DFT results

crystal	space group	case	theory	result	experimental value
Al₄SiC₄	P6₃mc, #186	+1% uniaxial strain along [0001]	HSE06	lattice constant a 3.266 Å; lattice constant c 21.89 Å; density 3.023 g/cm³; mean distance to the nearest neighbour 1.943 Å; shortest distance from Al to its first shell of neighbours 1.915 Å; longest distance from Al to its first shell of neighbours 2.203 Å	unstrained Al4SiC4 (hexagonal, P63mc): density = 3.03 g/cm³; unstrained Al4SiC4 (hexagonal wurtzite-type Al4SiC4, P63mc): a = 3.281, c = 21.704 Å (single crystal, XRD and TEM)
RaAg₂SiS₄	I222, #23	-	mBEEF	mean electron mass 0.31 m_e	-